Simulation summary

Compound  Space group  Functional  Remark  Calculated band gap Eg [eV]  lab value
NaGaTe2  I4/mcm  HSE06  -  0.93  -
monoclinic Ho6As5Br  C2/m  HSE06  4f levels left out  0.00  -
triclinic Zr7NbO16  P1  r2SCAN  -  0.44  -
monoclinic LaBi3S6  P21/m  HSE06  -  1.92  -
monoclinic Cs3FeO3  P21/c  HSE06  -  3.32  -
hexagonal HfCuGa  P63mc  r2SCAN  -  0.00  -
monoclinic Ba2SrMoO6  P21/c  r2SCAN  -  2.63  -
orthorhombic Li2TaO3  Immm  r2SCAN  -  0.00  -
calcite-type AlBO3  -  DD-RSH-CAM  -  10.31  -
orthorhombic Dy2ZnS4  Pnma  HSE06  4f levels left out  3.28  Dy2ZnS4 (orthorhombic): band gap 3.1 eV
monoclinic BaMg2Si2O7  C2/c  G0W0 with spin-orbit coupling  -  7.96  -
rhombohedral ordered MgSe0.2S0.8  R-3m  HSE06  -  2.94  -
BaScF5  C2/c  HSE06  -  8.39  -
spinel CdAl2Se4  -  HSE06  -  2.48  CdAl2Se4 (I-4): band gap 3.08 eV (13 K, optical energy gap)
tetragonal Zn4BeS5  I-4m2  r2SCAN  -  3.09  -
monoclinic ZnC4H2O4·2H2O  Cc  HSE06  -  4.99  -